According to LDA, InAl<sub>2</sub>Sb<sub>3</sub> [P3m1] (remark: without LO-TO splitting) has a top zone-centre optical mode of 325 1/cm.
At the PBE level, Bi<sub>2</sub>LuAlO<sub>6</sub> [P4/mmm] shows an average volume per atom of 13.1 Å³/atom.
According to r2SCAN, SbNbO<sub>4</sub> [Cmmm] has an average volume per atom of 13.4 Å³/atom. When SbNbO4 (Pna21) is measured, the volume is 13.47 Å³/atom (diffraction).
According to optB88-vdW, graphite (C) [P63/mmc] (+1% biaxial strain in the (0001) plane, other dimensions held) has a strain energy E<sub>s</sub> of 6.369 meV atom⁻¹ and a direction-averaged in-plane stress σ<sub>ip</sub> (positive for tension) of 11.41 GPa.
According to PBE, Tb2Fe2Zn3Sb [Cmcm] has a formation enthalpy of -0.26 eV atom⁻¹.
According to LDA, InGa2AlO6 [Cm] (+2% uniaxial strain along [001]) has an effective mass of electrons of 0.23 m_e.
At the PBEsol level, AgHfS<sub>2</sub> [R3m] shows an average volume per atom of 18.5 Å³/atom.
According to MACE-MPA-0 (machine-learned potential), ordered Mg<sub>0.375</sub>Cd<sub>0.5</sub>Hg<sub>0.125</sub>S [Pm] has an average volume per atom of 25.2 Å³/atom.
According to PBEsol, Na2HCl [R-3m] has a stiffness matrix element C13 of 13.73 GPa, a stiffness matrix element C33 of 45.22 GPa, a stiffness matrix element C44 of 16.20 GPa, a Poisson's ratio (Voigt–Reuss–Hill average) of 0.255, an isotropic aggregate V<sub>P</sub> of 4.773 km s⁻¹ and a transverse sound velocity v<sub>t</sub> of the polycrystalline aggregate of 2.738 km s⁻¹.
According to PBEsol, a 2D form of TaVS<sub>2</sub>Se<sub>2</sub> has a mean distance to the closest neighbouring atom of 2.423 Å, a vertical height h between the lowest and highest atoms of 3.362 Å, a lattice parameter a of 3.306 Å, a unit-cell parameter b of 5.745 Å and an average of the 6 shortest interatomic distances from the V site of 2.412 Å.
According to PBEsol, LaPdSb2 [P4/nmm] has an average volume per atom of 24.8 Å³/atom.
According to PBE0+D3(BJ)-ATM, ordered Mg<sub>2</sub>Ge<sub>0.5</sub>Si<sub>0.5</sub>O<sub>4</sub> [F-43m] (on the lattice of Mg4SnSiO8) has a calculated direct band gap of 6.069 eV.
According to PET-MAD-S 1.6 (machine-learned potential), ordered Mg<sub>3</sub>As<sub>1.5</sub>P<sub>0.5</sub> [R-3m] has a G<sub>VRH</sub> of 39.26 GPa, a VRH Young's modulus of 95.21 GPa, a stiffness matrix element C11 of 103.9 GPa, a stiffness matrix element C12 of 30.18 GPa, a stiffness matrix element C13 of 27.94 GPa and a stiffness matrix element C33 of 117.4 GPa.
According to LAK, NbTi<sub>3</sub>Si<sub>4</sub> [Pmmm] (+1.5% biaxial strain in the (001) plane) has a DOS within ~0.2 eV of E<sub>F</sub> of 0.543 states/eV per atom.
At the PET-OMAD-S (machine-learned potential) level, indium(II) selenide (InSe) [I4/mcm] shows a lowest Γ-point phonon frequency excluding acoustic modes (imaginary reported as negative) of -32.00 1/cm.
At the vdW-DF2 level, Ca2HfRuO6 [C2/m] shows an average volume per atom of 13.1 Å³/atom.
At the PBEsol level, BaNiS<sub>2</sub> [P4/nmm] shows a lattice parameter a of 4.345 Å, a lattice parameter c of 8.778 Å, a mass density of 5.214 g/cm^3 and a mean distance to the closest neighbouring atom of 2.482 Å. In the lab, it shows a = 4.44, c = 8.897 Å (tetragonal layered, edge-sharing NiS5 pyramids, single crystal, single-crystal x-ray diffraction) and a density of 4.93 g/cm³ (tetragonal, single crystal, from cell volume, X-ray).
At the HSE06 level, BAlAs<sub>2</sub> [P3m1] (remark: doubtful: the step to a band edge, which was taken from another method's bands, may not hold here) shows a calculated band gap of 1.02 eV.
According to PBEsol, ordered Ti<sub>3</sub>Al<sub>0.5</sub>In<sub>0.5</sub>C [Pmma] (+1.5% biaxial strain in the (100) plane) has a longest center-to-vertex distance in the Al coordination polyhedron of 2.974 Å and an out-of-plane strain normal to (100) of -0.867 %.
At the LDA level, ordered Si<sub>0.5</sub>Ge<sub>0.2</sub>Sn<sub>0.3</sub> [Cm] (+3% biaxial strain in the (001) plane) (remark: doubtful: the k-mesh, or the interpolation on it, may be too coarse) shows a DOS within ~0.2 eV of E<sub>F</sub> of 0.061 states/eV per atom.
According to PBEsol, WMoSi4 [C2/m] (-1% biaxial strain in the (001) plane) has a longest center-to-vertex distance in the W coordination polyhedron of 2.601 Å and an out-of-plane strain normal to (001) of 0.487 %.
At the PET-OMAD-S (machine-learned potential) level, Ca<sub>2</sub>ZnAs<sub>2</sub> [I4/mmm] shows a formation enthalpy of -0.81 eV atom⁻¹.
At the PBE level, Hf2Zr3O10 [R-3m] (at 2.5 GPa) shows an effective mass of electrons of 1.03 m_e.
At the LDA+U level, ordered Ge<sub>0.25</sub>Si<sub>0.75</sub>O<sub>2</sub> [C2] shows an average volume per atom of 12.3 Å³/atom.